Computed values

YLaGeI2 in No. 160, start: r²SCAN; G0W0 from r2SCAN; least direct gap by G0W0 from r2SCAN 1.07 eV; excess of the least direct gap over the band gap by G0W0 from r2SCAN 0.20 eV
WNiRbCl6 in No. 51; r2SCAN+U+rVV10; formation energy -1.24 eV/atom
Nb9O18I10 in No. 12; r2SCAN+rVV10; density 4.78 g/cm³; energy above competing phases 27 meV/atom; cohesive energy 5.57 eV/atom
Pt2SrSi2 in No. 139; r2SCAN; density 9.55 g/cm³; cohesive energy 5.41 eV/atom; states at Fermi level 0.47 per eV per atom
Ba2MnFeO6 in R-3m; r2SCAN+U; density 6.16 g/cm³; energy above competing phases 0 meV/atom
SrCdSbH in P63mc; r2SCAN; formation energy -0.63 eV/atom
Ba2CaMgSn2 in P-4m2; HSE06; computed least direct gap 0.39 eV
Cr3Fe3O8 in No. 166; r2SCAN+U; largest atomic moment 3.73 μB; magnetisation 0.31 T; lead of parallel spins over the best other order -93 meV per magnetic atom
SbPO4 in P21/m; r2SCAN+D4; formation energy -2.06 eV/atom
γ-Li3PS4; HSE06; magnetic moment 0.00 μB/atom
CoTlF6 in No. 2; HSE06; formation energy -2.04 eV/atom
SnHfS3 in No. 62; PBE; computed band gap 1.23 eV
Al2TlPS6 in No. 97; r2SCAN; magnetic moment 0.00 μB/atom
PSI3 in No. 11; r2SCAN+rVV10; formation energy -0.06 eV/atom
Ti2O2F in No. 15; r2SCAN+U; density 4.19 g/cm³; energy above competing phases 94 meV/atom
MgCaSr2Si2 in No. 129; LAK; magnetic moment 0.00 μB/atom
RhMn2Sb3 in No. 182; r2SCAN; volume 20.5 Å³/atom
Mn2CrO6 in P-1, element: Li; r2SCAN+U; mean binding energy of Li in the voids 3.65 eV per atom; mean voltage on filling with Li 3.65 V; swelling on filling with Li 4.8 %; Li atoms taken up per formula unit 1; energy above rivals once filled with Li 42 meV per atom
Ca2FeCrO5 in Ima2; r2SCAN+U; magnetic moment 0.00 μB/atom
LiBr in No. 216, start: r²SCAN; GW (G0W0 from r2SCAN); computed band gap 7.99 eV [measured: LiBr (Fm-3m): optical gap 7.2 eV (lowest absorption peak)]
AgLuF4 in No. 11; HSE06; computed least direct gap 4.42 eV; density 7.61 g/cm³; energy above competing phases 21 meV/atom
Pb5LiCs3 in No. 107; r2SCAN; magnetic moment 0.00 μB/atom
Si(SeO3)2 in P21/c; PBE; volume 12.8 Å³/atom
Co5VHf2B2 in No. 127; r2SCAN; formation energy -0.44 eV/atom